formula & space group & system & method & remark & result & expt. \\
\hline
AlLiS$_2$ & No. 164 & - & DFT (PBEsol) & - & V/N 15.6 Å^3/atom & - \\
Cd$_4$SSe$_2$Te & No. 38 & - & MS0 & doubtful: it includes the strain energy of another functional's geometry & formation energy per atom -0.56 eV per atom & - \\
Cu$_3$Mg$_2$P & No. 166 & - & r2SCAN-L & - & V/N 14.1 Å^3/atom & - \\
SnGa$_2$S & No. 122 & - & DFT-LDA & - & bulk modulus B$_0$ 57 GPa & - \\
Hf3CB2 & I4/mmm & - & BEEF-vdW & - & density of states N(E) averaged over approximately E$_F$ ± 0.2 eV 0.425 states/eV per atom & - \\
AlB5Sb5As & Pm & - & DFT (r2SCAN) & - & V/N 19.0 Å^3/atom & - \\
Ti2Ru3Sn & P-3m1 & - & hybrid DFT (HSE06) & - & calculated band-gap energy 1.12 eV & - \\
SiGe$_4$C & No. 156 & uniaxial strain ∥ [1-100]: +1.5% & OFR2 & - & density of states N(E) averaged over approximately E$_F$ ± 0.2 eV 0.078 states/eV per atom & - \\
NbNa$_3$S$_2$Se$_2$ & No. 42 & - & r2SCAN+rVV10 & - & calculated band-gap energy 1.75 eV & - \\
W$_2$VTi & No. 65 & - & DFT (r2SCAN) & - & density of states N(E) averaged over approximately E$_F$ ± 0.2 eV 1.123 states/eV per atom; mean carrier speed at the Fermi energy 3.685 10⁵ m/s; directionally averaged bare plasma frequency 6.351 eV; direction-averaged ρλ 6.368 10⁻¹⁶ Ω m² & - \\
NiMnBaSbAs & No. 20 & - & DFT-LDA & - & density of states N(E) averaged over approximately E$_F$ ± 0.4 eV 0.716 states/eV per atom; spin polarization near the Fermi level 3.96 %; highest spin magnetic moment among all atomic sites 2.929 μ_B & - \\
InB$_3$N$_4$ & No. 8 & (001) plane strained biaxially by +0.5% & DFT (PBEsol) & - & V/N 8.6 Å^3/atom & - \\
Al$_4$GaAs$_5$ & No. 119 & - & DFT (r2SCAN) & - & reciprocal of the direction-averaged inverse hole effective mass 0.241 m_e; Voigt–Reuss–Hill shear modulus 45.38 GPa; E$_{VRH}$ 113.5 GPa; ν (Hill average) 0.250; estimated Vickers hardness (empirical correlation) 6.853 GPa & - \\
PbCu$_5$ & No. 155 & - & DFT (PBEsol) & - & V/N 13.6 Å^3/atom & - \\
Al$_2$TaHf & No. 65 & - & DFT (r2SCAN) & - & calculated band-gap energy 0.00 eV & - \\
ScZrRh2 & Fm-3m & - & DFT (PBEsol) & - & bulk modulus B$_0$ 167 GPa & - \\
RuZrS & No. 216 & - & PET-OMat-S (machine-learned potential) & - & formation energy per atom -0.56 eV per atom & - \\
Ni$_2$TaHfGe$_4$ & No. 99 & - & PET-OMat-S (machine-learned potential) & - & Voigt–Reuss–Hill shear modulus 66.99 GPa; E$_{VRH}$ 174.0 GPa; elastic stiffness constant C$_{11}$ 210.2 GPa; elastic stiffness constant C$_{12}$ 112.3 GPa; elastic stiffness constant C$_{13}$ 111.7 GPa; elastic stiffness constant C$_{33}$ 205.8 GPa & - \\
VSe2 & R3m & at 1 GPa & rVV10 & - & lowest zone-center optical phonon frequency (negative if imaginary) 120.2 cm-1 & - \\
TeSnO$_4$ & No. 198 & - & ωB97X & - & calculated band-gap energy 7.41 eV & - \\
CoSn2 & Fm-3m & -1% biaxial strain in the (001) plane & DFT (r2SCAN) & - & V/N 19.1 Å^3/atom & unstrained CoSn2 (I4/mcm): volume = 18.42 Å³/atom (diffraction) \\
EuSb₂O₄I & P4/mmm & - & DFT (r2SCAN) & without LO-TO splitting & highest phonon wavenumber at q = 0 (without LO–TO splitting) 475 cm-1 & - \\
SnNi$_2$Hf$_2$ & No. 65 & - & PET-OMat-S (machine-learned potential) & - & Voigt–Reuss–Hill shear modulus 62.26 GPa; E$_{VRH}$ 160.3 GPa; ν (Hill average) 0.287; polycrystalline longitudinal sound velocity 4.299 km s⁻¹; transverse sound velocity v$_t$ of the polycrystalline aggregate 2.348 km s⁻¹; θ$_D$^el 300.6 K & - \\
MoSi2-type AlAu$_2$ & - & (110) plane strained biaxially by +2% & DFT-LDA & doubtful & energy relative to the unstrained structure 6.585 meV/atom & - \\
In$_3$N$_2$As & No. 8 & - & HSE12 & - & calculated band-gap energy 0.00 eV & - \\
CdCs$_2$Te$_2$ & No. 72 & at the lattice parameters of Fr$_2$CdTe$_2$ & DFT (r2SCAN) & without LO-TO splitting & highest phonon wavenumber at q = 0 (without LO–TO splitting) 146 cm-1 & - \\
Al$_3$Mn$_2$Hf$_2$ & No. 191 & - & hybrid DFT (HSE06) & not the ground state & bulk modulus B$_0$ 92 GPa & - \\
Cd$_3$MgO$_4$ & No. 215 & uniaxial strain ∥ [110]: -1.5% & DFT (r2SCAN) & - & energy relative to the unstrained structure 0.696 meV/atom; tension-positive uniaxial stress -0.998 GPa & - \\
Ba$_4$SSe$_3$ & No. 123 & - & TM & - & reciprocal of the direction-averaged inverse hole effective mass 0.546 m_e & - \\
Bi$_2$LaO$_4$I & No. 123 & - & DFT (r2SCAN) & - & formation energy per atom -2.12 eV per atom & - \\
BaCaAg4S4 & C2/m & - & DFT-LDA & - & calculated min. direct gap 0.763 eV & - \\
In$_2$Ga$_2$AsBi$_3$ & No. 25 & - & PET-OMat-S (machine-learned potential) & - & V/N 34.2 Å^3/atom & - \\